crystal	space group	case	method	remark	calculated band gap [eV]	lab value
Y3CBi(100) surface	P4/mbm	3.4 Å slab	r²SCAN	-	0.0	-
SrIn2P2	C2/m	-	evGW0@r²SCAN	-	1.0	-
Fr2RbSb(0001) surface	P63/mmc	12.0 Å slab	r²SCAN	-	0.3	-
Li4CaSb2	R-3m	(10-11) surface, 7.9 Å film	HSE06	-	1.3	-
SrRhAs(11-20) surface	P63/mmc	6.2 Å slab	HSE06	-	0.0	-
Sr2NiCu(10-10) surface	P63/mmc	3.6 Å slab	PBEsol	-	0.0	-
TaPd(110) surface	P4/nmm	4.6 Å slab	HSE06	-	0.0	-
Pd5Zn4Al(110) surface	P4/mmm	4.4 Å slab	r²SCAN	-	0.0	-
Sr5SSe4	I4/mmm	(100) surface, 6.5 Å film	HSE06	-	1.8	-
RbBaHgBi(110) surface	F-43m	8.9 Å slab	HSE06	-	0.6	-
ordered GeS0.5Te0.5(100) surface	P21/m	17.3 Å slab	HSEsol+SOC	doubtful: the cells may differ in a second way, such as a distortion that only some of them made, so their differences needn't come from the stated change	1.2	-
Nb2Ni	C2/m	-	optPBE-vdW	-	0.0	-
Nb3IrPt2(110) surface	P4/mmm	6.0 Å slab	HSE06	-	0.0	-
ordered InP0.5Sb0.5(100) surface	C2	4.4 Å slab	r²SCAN+D3(BJ)-ATM+SOC	-	1.7	-
scandium sesquitelluride(010) surface	P21/m	6.1 Å slab	MS1	-	1.0	-
MoPt3Pd3	P63/m	(0001) surface, 9.0 Å film	r²SCAN+rVV10	-	0.0	-
Cu4MoWSe8	I-4m2	-	v2-sregTM	-	0.9	-
Ni3Cu4(001) surface	C2/m	10.4 Å slab	PBEsol	-	0.0	-
CsLiPbSe2	C2/m	-	PBEsol	-	1.5	-
PbSnTe2	-	thin (11-20)-oriented layer, ~9 Å thick ({110} of the parent cubic lattice), outermost Te replaced by Se	HISS	-	1.2	-
Ba3Sr2CaPd3Ag3	C2	-	vdW-DF	-	0.0	-
In4AlP5	I-4m2	(100) surface, 4.1 Å film	PBEsol	-	1.7	Al0.2In0.8P (P63mc): band gap = 1.8 eV (nanostructure, 300 K, broad cathodoluminescence peak assigned to the shell)
A15 trimolybdenum silicide	Pm-3n	-	HSE06	-	0.0	band gap = 0 eV (a metal, no gap)
Sr2OPo(100) surface	P4/nmm	9.6 Å slab	LDA	-	1.2	-